DFT results

| Crystal | Space group | Case | Theory | Remark | Result | observed |
|---|---|---|---|---|---|---|
| amorphous Al$_2$O$_3$ with 7.2 OH/nm² | - | reaction SiH3(nBu) → SiH2(nBu)* + H* (SiH3(nBu) = butylsilane), simulation cell cross-section 1.11 nm² | HSE06-D3(BJ)//r²SCAN+rVV10 | r2SCAN+rVV10 missed its lab check on barriers; includes a surface proton's move; one patch of a glass that a learned potential made; the slab has a lower form | activation barrier (from the adsorbed state) 0.94 eV | - |
| elementary step HCOOH* → CHOH* + O* on CO-covered Ru(0001) with 5.9 preadsorbed CO per nm² | - | cell cross-section 1.02 nm^2 | RPBE//rev-vdW-DF2 | not checked against measurements; an adsorbed state may be short-lived | reaction energy (each species adsorbed separately) -0.26 eV | - |
| free pair of neutral silicon and technetium atoms | - | ΔE = E$_{pair}$ − ΣE_atom, lowest electronic state identified | scalar-relativistic PBE0 | not checked against measurements | interaction energy (0.5 Å apart) 1139.7 eV; interaction energy (0.6 Å apart) 647.3 eV; interaction energy (0.7 Å apart) 396.4 eV; interaction energy (0.8 Å apart) 251.1 eV; interaction energy (0.9 Å apart) 159.7 eV; interaction energy (1 Å apart) 100.0 eV | - |
| 4H-silicon carbide | - | Pt$_\text{C}$ center, 4H, C(k) site, neutral charge state, defect concentration 1×10²⁰ cm⁻³, directionally averaged | PBEsol (partly with r²SCAN force constants) + T-matrix and Boltzmann transport | the same calculation in r2SCAN missed its lab check; from a small supercell, whose images affect the defect strongly | lattice thermal conductivity at 200 K 136 W/(m K); lattice thermal conductivity at 400 K 88.0 W/(m K); lattice thermal conductivity at 600 K 67.7 W/(m K) | - |
| gaseous tris(tert-butoxy)(hydroxy)silane (Si(OH)(OtBu)3) | - | Si atom (bonded to 4 O), gas phase, single molecule | PBEsol ΔSCF on r²SCAN+rVV10 geometries | - | core-level Si 2p3/2 binding energy (from the vacuum level, calibrated to one measured line) 107.34 eV; core-level Si 2p3/2 binding-energy shift (relative to Si bonded to 4 H in gaseous SiH4) 0.24 eV | - |
| the (-301) twin boundary in β-Ga2O3 | - | - | DFT-r2SCAN | not checked against measurements | grain boundary energy 1.076 J/m²; excess volume per area 0.41 Å | - |
| aqueous cleavage of the Si-O bond of Si(CH2SiH3)(OH)2-OSiH3 (a cluster model of a low-k film or a silane's monolayer) by HF with H3O⁺ | - | 1 M pre-complexed etchant, +3 explicit H2O, associative route | ωB97M-V/SMD//B3LYP-D4 | this method missed its lab check; the change with temperature is unreliable | Gibbs energy barrier at 80 °C (largest rise from the reactants or any minimum reached first) 79.0 kJ/mol; log10 of the Eyring rate per bond in s⁻¹ (80 °C, 1 mol/L of preassociated etchant) 1.2 | - |
| free-standing (01-11) film of 4 cation layers cut from hexagonal (P-3m1) La2O3 | - | hkl relative to a 3.9 Å × 3.9 Å × 6.1 Å cell, unpassivated | r²SCAN+rVV10 | not checked against measurements | spacing between cation layers 1 and 2 (counted from the surface, mean of both faces) 2.920 Å; spacing between cation layers 2 and 3 (counted from the surface, mean of both faces) 3.014 Å | - |
| gas-phase reaction MoH2Cp2 + Si(OH)(OSiH3)3 → MoHCp2(OH) + SiH(OSiH3)3 | - | second reactant: a molecular model of a lone silanol; surface modeled: silica | ωB97X-D3(BJ) | - | Mo-O distance (new bond in the first product) 2.04 Å; Mo-O Mayer bond order (new bond in the first product) 0.85; Hirshfeld charge on the Mo in the first product 0.49 e; Si-H distance (new bond in the second product) 1.47 Å; Si-H Mayer bond order (new bond in the second product) 0.97; Hirshfeld charge on the Si at the reaction site in the second product 0.56 e | - |
| amorphous SiOₓ with x = 1.5 (modelled as Si44O66) | - | reaction Si-Si + NH3 → Si-NH2 + H-Si of one molecule with one Si-Si bond, at one 2.42 Å bond picked for a low transition state, with the attacked Si bonded to 2 O and 2 Si, and the leaving Si to 2 O and 2 Si at angles of 101°, 105° and 125° to the bond | rev-vdW-DF2 on r²SCAN+rVV10 geometries | barely checked against measurements; the glass is a bond-switching model; probably about 0.2 eV too low, to judge by coupled cluster on molecules; the search may have missed a lower form | transition-state energy (relative to the free gas and the empty glass) 1.72 eV | - |
| single Mo adatom on Cu(111) with 0.25 ML Si substituted into the top layer | - | - | DFT-PBEsol | not checked against measurements; functionals disagree on its spin; the added element's arrangement is assumed | hopping diffusion barrier in the easiest direction 0.653 eV | - |
| gas-phase ion-pair formation e⁻ + MoO(Me-amd)2 → Mo(Me-amd)2⁺ + O⁻ + e⁻ | - | Me-amd: N,N'-dimethylacetamidinato | PBE0-D3(BJ)//ωB97X-D3(BJ) | not checked against measurements | thermochemical threshold energy at 0 K 10.75 eV | - |
| m-zirconia | - | S$_\text{O}$ center, oxygen site having 3 zirconium neighbours, mean distance 2.09 Å, excess of spin-up over spin-down worth 1 μB at charge +1 and 0 μB at charge 0 | HISS | it has rearranged away from the named sites; one charge is never the lowest (negative U); such values missed their lab check | emission width at 0 K (electron capture at charge +1) 0.65 eV | - |
| intermetallic Li$_2$AgIn | F$\bar{4}$3m, cubic | DFT-r2SCAN optimised crystal structure | HSE06 + Boltzmann transport with a constant relaxation time | the same calculation in r2SCAN missed its lab check on Hall coefficients for a constant mean free path | ordinary weak-field Hall coefficient at 295 K (negative if electron-like) 0.986 ×10⁻¹⁰ m³/C | - |
| transfer of CO from adsorbed Co(CO) to the Co/Si-terminated CoSi(100) surface, leaving Co* | - | - | rev-vdW-DF2 | this method puts whole depositions too far uphill | reaction energy (each species adsorbed separately) 0.09 eV | - |
| (111)B-oriented InAs with a clean 2×2 surface | - | reaction H2S(g) → SH* + H* (dissociative adsorption) at two atoms of one trimer (bare As and bare As), periodic surface cell, 1.92 nm² | r²SCAN+rVV10 | not checked against measurements; other bonds change too | reaction energy (from the separated reactants to the product) 1.11 eV | - |
| SiHOCH(CH$_2$N(CH$_3$)$_2$)(CH$_3$)* → dmap* + SiH* on Ni(111) | - | dmap: 1-dimethylamino-2-propoxide | rev-vdW-DF2 | - | O-Si distance in the transition state (breaking bond) 2.38 Å; magnitude of the transition state's imaginary frequency (rigid slab) 158 cm-1; net Bader charge on the adsorbate in the transition state 0.14 e; zero-point correction to the forward barrier -0.03 eV | - |
| methylated amorphous SiO$_2$ with 2.8 × 10¹⁴ Si-CH$_3$/cm² and 1.4 × 10¹⁴ OH/cm² (SiOCH model) | - | reaction O-[C4H12NSi]* + MoCl5 → O-MoCl4* + [C4H12NSi]Cl at a full inhibitor layer of bis(dimethylamino)dimethylsilane (bound by SiMe2(NMe2)2 + H* → SiC4H12N* + C2H7N; 0.7 per nm²), simulation cell cross-section 1.45 nm² | optB88-vdW//r²SCAN+rVV10 | not checked against measurements; one patch of a glass that a learned potential made; the slab may have a lower form | transition-state energy (relative to the separated reactants) 1.76 eV; reaction energy (from the separated reactants to the adsorbed products) -0.76 eV; reaction energy (from the separated reactants to the separated products) 0.16 eV | - |
| H/Si(111) at a coverage of one H on every top-layer Si atom | - | etch step (*Si)GeH2Cl + HCl(g) → *SiH + GeH2Cl2(g) (HCl breaking the last Ge-Si back bond), supercell cross-section 1.15 nm² | transition-state theory on r²SCAN+rVV10 | this method missed its lab check on barriers | log10 of the rate of crossing the barrier in s⁻¹ (from the gas at 1 Torr, per free site, 25 °C) -23.5; log10 of the rate of crossing the barrier in s⁻¹ (from the gas at 1 Torr, per free site, 250 °C) -12.3; log10 of the rate of crossing the barrier in s⁻¹ (from the gas at 1 Torr, per free site, 600 °C) -6.2; log10 of the rate constant of crossing the barrier in s⁻¹ (from the adsorbed state, 25 °C) -18.0; log10 of the rate constant of crossing the barrier in s⁻¹ (from the adsorbed state, 250 °C) -5.2 | - |
| lanthanum- and tantalum-doped TiO$_2$ anatase (1 La and 1 Ta in place of titanium in 16 formula units) | - | most stable configuration found, fully relaxed cell, C2 symmetry, ideal anatase axes with a ≤ b | PBEsol on r²SCAN+rVV10 geometries | not checked against measurements | mean Born effective charge of Ti along a 6.18 e; mean Born effective charge of Ti along b 6.18 e; mean Born effective charge of Ti along c 5.23 e; mean Born effective charge of Ta along a 6.75 e; mean Born effective charge of Ta along b 6.75 e; mean Born effective charge of Ta along c 7.04 e | - |
| m-hafnium oxide | - | Y$_\text{Hf}$ center, charge -1, atom: O with 2 Hf at 1.99 to 2.08 Å and 1 Y at 2.17 Å, 2.2 Å from the defect | DFT-r2SCAN | - | Bader charge of O (ground state) -1.31 e; change in the Bader charge of O (from the perfect crystal) -0.02 e | - |
| intermetallic Li$_2$PdIn | F$\bar{4}$3m, cubic | - | r²SCAN + SOC | not checked against measurements | Fermi surface area summed over both spins 33.7 Å⁻²; mean Fermi velocity 9.87 ×10⁵ m/s; density of states at the Fermi level 0.355 states/(eV atom) | - |
| Dy2O3 | Ia-3 | interstitial W | DD-RSH-CAM | a lower state may be missing; spin-orbit coupling matters here, and is left out; less sure for a partly filled d or f shell; the host's gap may be too wide; this method missed its lab check | transition level above valence band (+3/+2) 4.20 eV; transition level below conduction band (+3/+2) 2.53 eV; transition level above valence band (+2/+1) 4.48 eV; transition level below conduction band (+2/+1) 2.25 eV; transition level above valence band (+1/0) 5.33 eV; transition level below conduction band (+1/0) 1.41 eV | - |
| gas-phase dissociative ionization e⁻ + RuMeCl3 → RuCl3⁺ + CH3 + 2 e⁻ | - | - | CCSD(T)//ωB97X-D3(BJ) | not checked against measurements; some of this molecule's thresholds have a large triples correction; a ground state's spin is unsure | thermochemical threshold energy at 0 K 11.57 eV | - |
| interstitial H in amorphous In-Ga oxide (In:Ga = 1:5) | - | 180-atom sample no. 1 | HSE06 (relaxed in HSE06) | a learned potential made the glass; the activation energy is too high, to judge by measurements | long-range migration barrier from the deepest site (charge +1) 1.44 eV | - |
| nickel monosilicide (NiSi) | Pmmn, orthorhombic | axes labelled so that a is shorter than b | RPBE | - | lattice constant a 3.0454 Å; lattice constant b 3.3078 Å; lattice constant c 4.7445 Å | a = 3.027 Å (powder XRD, on the paper's own axes) |
| the third intermediate in the aqueous cleavage of the Si-O bond of Si(OH)F2-OSi(OH)3 (a cluster model of SiO2) by water | - | 3 further explicit waters, in pure water, associative path; at this point: adduct | B3LYP-D4/C-PCM | - | Si-O distance (bond to the leaving group) 1.881 Å | - |
| third intermediate in the aqueous cleavage of the Ge-O bond of Ge(OH)3-OSiH3 (a cluster model of SiGe's oxide) by NH3 | - | 3 further explicit waters, etchant at 1 mol/L, associative path; at this point: adduct | ωB97M-V/SMD//B3LYP-D4 | - | Ge-O Wiberg bond order (bond to the leaving group) 0.28; intrinsic atomic orbital charge on the central Ge 1.67 e; intrinsic atomic orbital charge on the leaving O -0.84 e; Ge-N Wiberg bond order (new bond) 0.45 | - |
| gas-phase reaction Si(CH3)3(OCH3) + Si(OH)(OSiH3)3 → Si(CH3)3(OSi(OSiH3)3) + CH3OH | - | second reactant: a molecular model of a lone silanol; surface modeled: silica | transition-state theory with Eckart tunneling on ωB97M-V//ωB97X-D3(BJ) | not checked against measurements | log10 of the rate constant in cm³ molecule⁻¹ s⁻¹ (100 °C, high-pressure limit) -30.3; log10 of the rate constant in cm³ molecule⁻¹ s⁻¹ (200 °C, high-pressure limit) -27.7; log10 of the rate constant in cm³ molecule⁻¹ s⁻¹ (300 °C, high-pressure limit) -25.9; log10 of the rate constant in cm³ molecule⁻¹ s⁻¹ (400 °C, high-pressure limit) -24.6 | - |
| single Cu adatom on Ta(110) with 0.25 ML Ga substituted into the top layer | - | - | transition-state theory on PBEsol with r²SCAN+rVV10's prefactor | not checked against measurements; the added element's arrangement is assumed; the prefactor is assumed, and may be tenfold off | rate per path of exchange with a surface atom (25 °C) 1.7 s⁻¹; rate per path of exchange with a surface atom (100 °C) 510 s⁻¹; rate per path of exchange with a surface atom (250 °C) 340000 s⁻¹; rate per path of exchange with a surface atom (400 °C) 1.2e+07 s⁻¹ | - |
| SiH$_3$N(CH$_3$)$_2$ on the Ru/Si-terminated CsCl-type RuSi(110) surface | - | - | rev-vdW-DF2 | - | shortest bond from adsorbate N to surface Si 2.09 Å; shortest bond from adsorbate Si to surface Ru 2.38 Å; shortest bond from adsorbate Si to surface Si 2.65 Å; shortest bond from adsorbate H to surface Ru 1.69 Å; C-N bond length within the adsorbate 1.48 Å; N-Si bond length within the adsorbate 1.85 Å | - |
| gaseous tris(dimethylamido)aluminium (Al(NMe2)3) | - | N atom (bonded to 2 C and Al; one of 3 alike), isolated molecule | r²SCAN on r²SCAN+rVV10 geometries | - | Bader charge of N (ground state) -1.55 e; Bader charge of N (with the core hole, counting its charge) -1.31 e | - |